Crystal; Symmetry; System; Functional; Remark; Result; measured
ScFe8Ga4; I4/mmm; -; r²SCAN; -; formation energy -0.14 eV/atom; -
Hf1 O8 Ti3; P2/c; (111)-oriented surface; r2SCAN+U; -; surface energy 1.14 J/m2; -
As4 Si2 Sr3; C2/c; -; r2SCAN+rVV10; -; volume 26.7 Å³/atom; volume = 26.78 Å³/atom (diffraction)
Al2 O5 V1; C2/c; -; r2SCAN+U; -; formation energy -3.01 eV/atom; -
ThSi2-type YSi2; I41/amd; (103) surface; r²SCAN; -; work function 4.31 eV; YSi2 (phase not stated): work function = 3.48 eV (thermionic emission)
Ge1 Sc3 Se2; Immm; -; the RPA on formation and cohesion (on r2SCAN's orbitals); -; "cohesive energy by the RPA 4.94 eV per atom; formation energy by the RPA -1.54 eV per atom"; -
In2V2O7; Fd-3m; -; r2SCAN+U; -; volume 10.8 Å³/atom; -
C1 Cr2 Dy1 Si2; P4/mmm; u: 5.3, double counting: fixed, bands: r2scan, kelvin: 600; r2SCAN+DMFT at 600 K with U = 5.3 eV and a fixed double counting; 4f levels left out; magnetic ions' share of the states at the poorer edge of the gap by DMFT, taken as 0 if there is no gap or a wide band sets it 0.00 %; -
double perovskite Ba2NiWO6; -; -; r²SCAN; -; bulk modulus 145 GPa; -
Fe2 K3 Na1 O8; P-3m1; -; PBEsol+DMFT at 600 K; -; share of one kind of magnetic ion in the states at the poorer edge of the gap by DMFT 44 %; -
O8 Sr6 Zr1; Fm-3m; -; r2SCAN+rVV10; -; formation energy -3.22 eV/atom; -
As1 Te2; P-3m1; -; rev-vdW-DF2; -; formation energy 0.01 eV/atom; -
α-ZnP2O6; -; -; r2SCAN+rVV10; -; bulk modulus 93 GPa; -
Bi2 Ni1 Ti4; I4/mcm; (110)-oriented surface; r²SCAN; -; surface energy 0.74 J/m2; -
Ir2 Nb1 Ti1; P4/mmm; -; PBEsol+DMFT at 600 K with a fixed double counting, paramagnetic; -; "paramagnet's gap by DMFT 0.0 eV; mass enhancement by DMFT 1.08; electronic heat capacity coefficient γ by DMFT, per formula unit 3.7 mJ/(mol K²); instantaneous local moment by DMFT 1.711 μB; lasting local moment by DMFT 0.04 μB"; -
Ba1 Mn2 O4; Pbcn; -; r2SCAN+U; -; magnetic moment 0.00 μB/atom; -
Bi2 Ni1 O6; P4_2/mnm; -; r2SCAN+U; -; "density 8.38 g/cm³; energy above competing phases 13 meV/atom"; -
Cu1 Mn1 O6 Te1; Pc; -; r²SCAN; -; magnetic moment 0.22 μB/atom; -
B4 Mo3 Ti3; Amm2; (111)-oriented surface; r²SCAN; -; surface energy 3.35 J/m2; -
Ce1 Pt1 Sb1; F-43m; -; r²SCAN; the magnetic order is undecided; magnetic moment 0.00 μB/atom; -
Cr1 V5; Cmmm; -; r²SCAN; -; "shear modulus 36 GPa; Young's modulus 99 GPa"; -
Na2ZnGe; Cmcm; -; r²SCAN; -; magnetic moment 0.00 μB/atom; -
half-Heusler ScAuPb; -; -; HSE; -; theoretical band gap 0.20 eV; -
Fe1 Li2 O4 Si1; Pmn2_1; -; r2SCAN+U; -; volume 10.3 Å³/atom; volume = 10.44 Å³/atom (diffraction)
Cu2V6O15; P-1; -; r2SCAN+DMFT at 600 K, paramagnetic; -; "instantaneous local moment by DMFT 1.577 μB; lasting local moment by DMFT 0.59 μB; paramagnet's gap by DMFT 0.0 eV"; -
α-ThC2; C2/c; -; r²SCAN; -; bulk modulus 124 GPa; -
Cl2 F1 H1 Sr2; P4/nmm; -; r²SCAN; -; "shear modulus 27 GPa; Young's modulus 68 GPa"; -
BaHBr; P4/nmm; -; HSE; -; theoretical band gap 4.18 eV; -
tetragonal ZrOS; -; -; r²SCAN; -; "density 5.60 g/cm³; energy above competing phases 29 meV/atom; cohesive energy 6.60 eV/atom"; ZrOS (phase not stated): density = 4.87 g/cm³
24R-SiC; R3m; -; r²SCAN; -; formation energy -0.30 eV/atom; SiC (3C, F-43m): formation enthalpy = -66.9 kJ/mol (300 K)
Fe3 Lu2 O7; P6_3/mmc; -; r²SCAN; -; "largest atomic moment 3.72 μB; magnetisation 0.00 T; lead of parallel spins over the best other order -85 meV per magnetic atom"; -
Al3 Mn1 Ta2; R-3m; -; r²SCAN; -; "density 9.05 g/cm³; energy above competing phases -38 meV/atom; cohesive energy 5.35 eV/atom; states at Fermi level 0.50 per eV per atom"; -